Computed values

[HSEsol] RhAuSn₂ [P3̄m1, #164]: density of states within about 0.4 eV of the Fermi level = 0.381 states/eV per atom
[HSE06] (010) Ti₃MoCo₂Si₃ surface [Amm2, #38], 21.5 Å thick layer: work function = 4.08 eV
[PBEsol] FePd7 [Fm-3m], neutral Pd vacancy (next to 12 Pd), 32-atom cell, Fe-rich: formation energy = 1.56 eV
[HSE06] (110) Mg₄La₅Al surface [P4/mmm, #123], 8.2 Å thick layer: calculated band gap = 0.00 eV
[PET-OMat-S (machine-learned potential)] HfB₂ [P3̄m1, #164], Mg_Hf defect, site fraction 1/18: substitution energy = 2.82 eV
[vdW-DF3-opt1] Cd₅S₃Te₂ [R3m, #160], I_S defect (site 2 of 3), site fraction 1/12 (remark: doubtful: it includes the strain energy of another functional's geometry): substitution energy = 0.64 eV
[r²SCAN+rVV10] Zn₂SiO₄-V [Imma, #74] (remark: doubtful: it includes the strain energy of another functional's geometry): formation energy = -2.24 eV per atom [expt.: Zn2SiO4 (willemite, R-3): formation enthalpy = -1645 kJ/mol (298 K)]
[r²SCAN] (001) Sc₃InN₄ surface [Pmmn, #59], 12.7 Å thick layer: mean distance to the nearest neighbour = 2.213 Å, distance between the film's outermost nuclei = 11.06 Å, shortest distance between two atoms = 2.140 Å
[PBEsol] Nb₂WCrC₂ [P4mm, #99], Va_W⁰ defect, simulation box of 24 atoms: density of states within about 0.4 eV of the Fermi level = 0.500 states/eV per atom
[r²SCAN] W3MoS3Se5 [P3m1], neutral S vacancy (site 2 of 3), 36-atom cell, from the pure elements (remark: doubtful: it includes the strain energy of another functional's geometry): formation energy = 3.57 eV
[HSEsol] Au₂Al, (110) film, around 8 angstroms thick, outermost aluminum swapped out for magnesium: calculated band gap = 0.00 eV
[r²SCAN] Cs2IrCl4Br2 [I4/mmm], (100) surface, 14.8 Å film: ionization potential = 6.30 eV
[r²SCAN] (112̄0) SrCu₂Sn surface [R3̄m, #166], 8.9 Å thick layer: calculated band gap = 0.00 eV
[HSE06] ZrTiZnGa [I-4m2]: density of states within about 0.4 eV of the Fermi level = 0.599 states/eV per atom
[PBEsol] Ga₆Al₂P₇Sb [P1, #1], Mg_Al defect (next to 2 P and 2 Sb), site fraction 1/4: substitution energy = 0.37 eV
[HSE06] MgCd₃Se₄ [P3m1, #156], Va_Cd⁰ defect (site 2 of 3), simulation box of 32 atoms: calculated widest gap near the Fermi level = 1.523 eV, calculated gap between filled and empty levels = 0.000 eV, largest spin moment on one atom = 0.316 μB
[HISS] ZrWCoSi2 [I-4m2]: density of states within about 0.2 eV of the Fermi level = 0.320 states/eV per atom, spin polarisation near the Fermi level = -1.02 %, largest spin moment on one atom = 1.937 μB
[PBEsol] Zr₄Rh₄Sb₃As [P4̄3m, #215]: birefringence (extraordinary less ordinary index) = 0.000
[BEEF-vdW] V₂GaC [P6₃/mmc, #194], Au_V defect, site fraction 1/16 (remark: doubtful: it includes the strain energy of another functional's geometry): substitution energy = 3.69 eV
[r²SCAN+SOC] TiSi₆C₇ [Imm2, #44], Ge_Si defect (site 1 of 3), 8.33% Ge-doped: calculated widest gap near the Fermi level = 1.482 eV, calculated gap between filled and empty levels = 1.482 eV
[r²SCAN] Al4Zr2TiO12 [R-3]: calculated band gap = 3.44 eV
[r²SCAN+rVV10] KSrNb₂O₆F [Immm, #71], Va_O⁰ defect (site 2 of 4), simulation box of 44 atoms (remark: doubtful: the moment doesn't fit the electron count, so bands are partly filled on this k-mesh): net spin moment of the cell = 1.778 μB, largest spin moment on one atom = 0.168 μB
[MGGAC] Hf₃TiBi₂P₂ [P3m1, #156]: density of states within about 0.4 eV of the Fermi level = 0.324 states/eV per atom
[MACE-MPA-0 (machine-learned potential)] NbIr [Pnma, #62]: volume = 16.2 Å³ per atom [expt.: NbIr (P4/mmm): volume = 15.65 Å³/atom (diffraction)]
[r²SCAN] epsilon-FeSi-type NiSi: density of states within about 0.2 eV of the Fermi level = 0.311 states/eV per atom
[r²SCAN] Cu2Ga2S3Te [C2]: calculated widest gap near the Fermi level = 0.976 eV, calculated gap between filled and empty levels = 0.976 eV
[r²SCAN+D3(BJ)+SOC] (010) BaPtAuBiSb surface [P2₁/m, #11], 9.6 Å thick layer: calculated band gap = 0.00 eV
[AM05+U] MgNiO₂ [P6̄m2, #187]: net magnetic moment = 0.50 μB per atom
[AM05] CoNiCu3 [R3m], (11-20) surface, 3.7 Å film (remark: doubtful: it includes the strain energy of another functional's geometry): surface energy = 2.60 J/m²
[HSEsol] (110) Sc₃Zn₂In surface [P4/mmm, #123], 11.7 Å thick layer: density of states within about 0.2 eV of the Fermi level = 0.633 states/eV per atom
[r²SCAN+D3(BJ)] Ga2TeSe [C2/m]: volume = 27.7 Å³ per atom
[WC] Ti₂OsRu₃Si₂ [Pn3̄m, #224] (remark: doubtful: it includes the strain energy of another functional's geometry): formation energy = -0.86 eV per atom